Calculated properties

In the lab, unstrained YTaO4 (C2/c) shows a highest zone-centre phonon of 825 cm⁻¹ (powder, Raman at room temperature). At the r2SCAN level, M-YTaO4 in C2/c (+2% uniaxial strain along [100]) (remark: without LO-TO splitting) shows a highest optical phonon frequency at Γ of 814 1/cm.
At the PBEsol level, AgRbCsSb in Ama2, #40 (-1.5% (001) biaxial strain) (remark: without LO-TO splitting) shows a highest optical phonon frequency at Γ of 198 1/cm.
At the r2SCAN level, ScCo2Sn in Fm-3m (at 10 GPa) (remark: without LO-TO splitting) shows a highest optical phonon frequency at Γ of 292 1/cm.
At the HSE06 level, CsCl-type RhMn (+0.8% (110) biaxial strain) (remark: without LO-TO splitting) shows a highest optical phonon frequency at Γ of 218 1/cm.
Experiment gives WBi2O6 (orthorhombic Aurivillius, Pca21) a highest zone-centre phonon of 816 cm⁻¹ (powder, 300 K, Raman). At the r2SCAN level, WBi2O6 in Aea2, #41 (remark: without LO-TO splitting) shows a highest optical phonon frequency at Γ of 990 1/cm.
According to PBEsol, Co2Ru2YLaB4 in C222, #21 (uniaxially strained by +1.5% along [100], zero transverse strain) (remark: without LO-TO splitting) has a highest optical phonon frequency at Γ of 716 1/cm.
According to r2SCAN, PtCoSi in F-43m, #216 (lattice fixed to that of IrPtSi) (remark: without LO-TO splitting) has a highest optical phonon frequency at Γ of 320 1/cm.
In experiments on MgO (rocksalt, Fm-3m), the highest zone-centre phonon is 401 cm⁻¹ (powder, IR absorption). At the r2SCAN level, h-MgO (remark: without LO-TO splitting) shows a highest optical phonon frequency at Γ of 558 1/cm.